ordered Ga0.5Al0.5P (#115) by PW91 (remark: doubtful) -> electron effective mass m* 0.35 mₑ
cubic rubidium selenide, (001) in-plane biaxial strain of +1.2% by DFT-r2SCAN (remark: doubtful) -> reciprocal of the direction-averaged inverse hole effective mass 2.655 mₑ
L12 ScGa3 (Pm-3m), -2.25% biaxial strain in the (111) plane by DFT-PBEsol -> ρλ along the c-axis 8.690 10⁻¹⁶ Ω m², strain energy per atom 8.649 meV/atom, half-trace of the in-plane stress tensor (compression negative) -3.875 GPa
delafossite ScCuO2 (#166), (10-10) in-plane biaxial strain of +3% by TASK (remark: doubtful) -> electron effective mass m* 0.77 mₑ
AlAg (P4/mmm) by DFT-PBEsol -> mass per unit volume 6.917 g/cm3, mean nearest-neighbour distance 2.826 Å, mean interatomic distance between aluminum and its 12 nearest neighbouring atoms 2.840 Å, mean interatomic distance between silver and its 12 nearest neighbouring atoms 2.840 Å
Ta2NbCN2 (#156) by SevenNet-0 (machine-learned potential) -> heat of formation -0.72 eV/atom
antifluorite disodium sulfide by DFT-PBEsol -> lowest ω_opt(Γ) (< 0 if imaginary) 185.4 cm^-1, Tr(κL)/3 at 300 K 6.052 W/(m·K), isotopically pure lattice thermal conductivity κ_pure at 300 K, averaged over x, y and z 6.070 W/(m·K)
B2PSb (#160), uniaxial [0001] strain of -1.5% by DFT-PBEsol -> electron effective mass m* 0.32 mₑ
LaNi2Si2 (#139) by DFT-PBEsol -> bulk modulus K 132 GPa
AlB2-type tantalum diboride (#191), at 9 GPa by DFT-PBEsol -> Debye characteristic temperature from elastic data 686.4 K; vs expt.: TaB2 (P6/mmm) at ambient pressure: Debye temperature = 452 K (calorimetric, low-temperature heat capacity)
rock-salt barium sulphide (#225), at 1.5 GPa by DFT-PBEsol (remark: without LO-TO splitting) -> maximum zone-center phonon frequency (no LO-TO splitting) 155 cm^-1; vs expt.: BaS (Fm-3m) at ambient pressure: highest zone-centre phonon = 150 cm⁻¹ (infrared reflection TO mode)
α-titanium (#194), -2.4% (0001) biaxial strain, out-of-plane dimension fixed by DFT-PBEsol (remark: without LO-TO splitting) -> maximum zone-center phonon frequency (no LO-TO splitting) 216 cm^-1
alpha-tin (#227), uniaxial [111] strain of +2% by PET-OMat-S (machine-learned potential) -> strain energy per atom 2.519 meV/atom, σ (uniaxial, tension positive) 1.137 GPa
TaHfC2 (#166) by DFT-PBEsol -> heat of formation -0.90 eV/atom
LaCu2 (P6/mmm) by WC -> atomic volume 19.9 Å³ per atom; vs expt.: volume = 20.76 Å³/atom (diffraction)
OsSe2 (osmium diselenide) (#205) by DFT-r2SCAN -> theoretical energy gap 0.00 eV